Task: estimate the DFT (PBEsol) result for Al at the Sn position in Sr2HfSnO6 [C2/m] (1 of 4 replaced).
Answer: a 9.849 Å, b-axis length 5.700 Å, c-axis lattice parameter 5.728 Å, ⟨d⟩ from the doped site to its 6 NNs 1.955 Å and per-atom volume change ΔV/V0 -1.897 %

Task: estimate the DFT (PBE) result for Sb at the Te position in CoNiTe2 [P-3m1] (dopant: Sb, 8.33%).
Answer: a 3.993 Å, c-axis lattice parameter 5.278 Å, ⟨d⟩ from the doped site to its 6 NNs 2.639 Å and per-atom volume change ΔV/V0 -0.490 %

Task: estimate the DFT (PBEsol) result for Pd at the Ni position in CoPtNi [P3m1] (dopant: Pd, 25%).
Answer: a 2.636 Å, c-axis lattice parameter 6.286 Å, ⟨d⟩ from the doped site to its 12 NNs 2.630 Å and per-atom volume change ΔV/V0 2.590 %

Q: What does DFT (PBEsol) give for Zn4ZrP2As2 [P4/mmm]?
A: The a is 3.901 Å and the c-axis lattice parameter is 11.38 Å.

Task: estimate the DFT (PBE) result for In2GaAlN4 [I-4].
Answer: a 4.782 Å and c-axis lattice parameter 9.374 Å

Q: What does DFT (PBE) give for galena (PbS) [Fm-3m]?
A: The a is 6.006 Å.
As measured, PbS (Fm-3m) has a = 5.94 Å (cubic).

Q: What does rev-vdW-DF2 give for Ni3Cl5Br [Cm]?
A: The a is 15.27 Å, the b-axis length is 3.484 Å, the c-axis lattice parameter is 7.021 Å, the ρ is 3.970 g/cm3, the mean distance to the closest neighbouring atom is 2.397 Å and the ∠(a, c) of the conventional cell is 104.0 deg.

Task: estimate the DFT (PBEsol) result for defect pyrochlore CsW2O6.
Answer: a 10.35 Å, ρ 7.154 g/cm3, mean distance to the closest neighbouring atom 2.079 Å and average nearest-neighbor distance around Cs (CN = 6) 3.261 Å
Experimentally, CsW2O6 (Fd-3m) has a = 10.321 Å (single crystal, 250 K, synchrotron single-crystal X-ray diffraction).

Q: What does PBE+D3(BJ) give for CeLaTe6 [Amm2]?
A: The a is 4.378 Å, the b-axis length is 4.366 Å, the c-axis lattice parameter is 25.53 Å, the ρ is 7.110 g/cm3, the mean distance to the closest neighbouring atom is 3.159 Å and the mean interlayer spacing ⟨d⟩ is 12.76 Å.

Q: What does DFT-LDA give for S at the F position in BaCaF2Cl2 [P4mm] (1 of 8 replaced)?
A: The a is 4.221 Å, the c-axis lattice parameter is 6.804 Å, the ⟨d⟩ from the doped site to its 10 NNs is 3.017 Å and the per-atom volume change ΔV/V0 is 7.278 %.

Task: estimate the r2SCAN+D3(BJ) result for In11SiGa4Te4Se12 [P3m1].
Answer: a 8.056 Å and c-axis lattice parameter 16.85 Å

Task: estimate the DFT (PBE) result for Ga at the Ta position (site 2 of 2) in TaC [P63mc] (1 of 16 replaced).
Answer: a 3.441 Å, c-axis lattice parameter 10.95 Å, ⟨d⟩ from the doped site to its 4 NNs 2.072 Å and per-atom volume change ΔV/V0 -0.345 %

Q: What does DFT (PBEsol) give for MnVO4 [Cmmm]?
A: The a is 6.284 Å, the b-axis length is 6.350 Å, the c-axis lattice parameter is 2.803 Å, the ρ is 5.043 g/cm3, the mean distance to the closest neighbouring atom is 1.881 Å and the shortest interatomic distance is 1.875 Å.

Task: estimate the DFT (PBEsol) result for Ge at the As position in Ag3As [P63cm] (1 of 6 replaced).
Answer: a 7.758 Å, c-axis lattice parameter 8.110 Å, ⟨d⟩ from the doped site to its 11 NNs 2.798 Å and per-atom volume change ΔV/V0 -0.518 %

Q: What does DFT (PBE) give for LiAg3Cl4 [P-43m]?
A: The a is 5.915 Å.

Q: What does r2SCAN meta-GGA give for As at the Sb position in ZrTiAl2Sb2 [F222] (dopant: As, 8.33%)?
A: The a is 5.403 Å, the b-axis length is 9.223 Å, the c-axis lattice parameter is 9.412 Å, the ⟨d⟩ from the doped site to its 14 NNs is 3.119 Å and the per-atom volume change ΔV/V0 is -1.131 %.

Task: estimate the r2SCAN meta-GGA result for GeSi3O8 [C2].
Answer: a 7.057 Å, b-axis length 7.052 Å and c-axis lattice parameter 6.927 Å

Q: What does DFT (PBEsol) give for Fe substituting for Ru in RuNiSi2 [P21] (25% Fe)?
A: The a is 4.528 Å, the b-axis length is 4.561 Å, the c-axis lattice parameter is 4.526 Å, the ⟨d⟩ from the doped site to its 13 NNs is 2.576 Å and the per-atom volume change ΔV/V0 is -2.331 %.

Q: What does DFT (PBEsol) give for Zn substituting for Cu in Cu2O [P42/nnm] (under -1.5% of biaxial strain in the (001) plane, 1 in 16)?
A: The a is 4.170 Å, the c-axis lattice parameter is 4.384 Å, the ⟨d⟩ from the doped site to its 2 NNs is 1.936 Å and the per-atom volume change ΔV/V0 is 1.399 %.

Q: What does DFT (PBE) give for MgY2Te4 [P-6m2]?
A: The a is 5.225 Å and the c-axis lattice parameter is 12.09 Å.

Q: What does DFT (PBEsol) give for LiCuBr2 [Pmn21]?
A: The a is 4.019 Å and the c-axis lattice parameter is 6.567 Å.

Q: What does DFT (PBEsol) give for GeSiO4 [I41md]?
A: The a is 6.102 Å, the c-axis lattice parameter is 5.570 Å, the ρ is 5.275 g/cm3, the mean distance to the closest neighbouring atom is 1.789 Å and the shortest interatomic distance is 1.765 Å.

Task: estimate the PBE+D3(BJ) result for Cd substituting for Ga in InGaSe2 [P-3m1] (under -1.2% of biaxial strain in the (0001) plane, 1 in 8).
Answer: a 3.847 Å, c-axis lattice parameter 16.41 Å, ⟨d⟩ from the doped site to its 4 NNs 2.652 Å and per-atom volume change ΔV/V0 -1.345 %

Q: What does DFT (PBEsol) give for Hf2ZrTiO8 [I-42m]?
A: The a is 4.996 Å and the c-axis lattice parameter is 10.34 Å.

Q: What does DFT (PBEsol) give for bcc Fe?
A: The a is 2.786 Å, the ρ is 8.574 g/cm3, the mean distance to the closest neighbouring atom is 2.413 Å and the average nearest-neighbor distance around Fe (CN = 8) is 2.413 Å.
In the lab, Fe (Im-3m) shows a = 2.866 Å (bcc) and a density of 7.874 g/cm³ (alpha).

Task: estimate the r2SCAN meta-GGA result for TlBiS2 [R-3m].
Answer: a 4.121 Å, c-axis lattice parameter 22.28 Å, ρ 7.260 g/cm3, mean distance to the closest neighbouring atom 2.937 Å and average nearest-neighbor distance around Tl (CN = 6) 3.206 Å
As measured, TlBiS2 (R-3m) has a = 4.1, c = 21.9 Å (x-ray diffraction).

Q: What does r2SCAN meta-GGA give for La at the Y position in AlB2-type YB2 (1 of 8 replaced)?
A: The a is 3.310 Å, the c-axis lattice parameter is 3.930 Å, the ⟨d⟩ from the doped site to its 12 NNs is 2.797 Å and the per-atom volume change ΔV/V0 is 2.308 %.

Task: estimate the r2SCAN meta-GGA result for Si at the As position (site 3 of 3) in In3Ga2P2As3 [R3m] (dopant: Si, 16.7%).
Answer: a 4.109 Å, c-axis lattice parameter 51.27 Å and ⟨d⟩ from the doped site to its 4 NNs 2.527 Å

Task: estimate the DFT (PBE) result for HfZr3CN3 [R3m].
Answer: a 3.261 Å and c-axis lattice parameter 31.98 Å

Q: What does DFT-LDA give for La3YO6 [P3m1]?
A: The a is 3.823 Å and the c-axis lattice parameter is 11.77 Å.

Q: What does DFT (PBEsol) give for ScAlN2 [P3m1]?
A: The a is 3.328 Å, the c-axis lattice parameter is 5.102 Å, the ρ is 3.392 g/cm3, the mean distance to the closest neighbouring atom is 1.940 Å and the shortest interatomic distance is 1.884 Å.

Task: estimate the DFT (PBEsol) result for CdHg4Te5 [R3m].
Answer: a 4.615 Å, c-axis lattice parameter 56.41 Å, ρ 7.433 g/cm3, mean distance to the closest neighbouring atom 2.823 Å and shortest interatomic distance 2.818 Å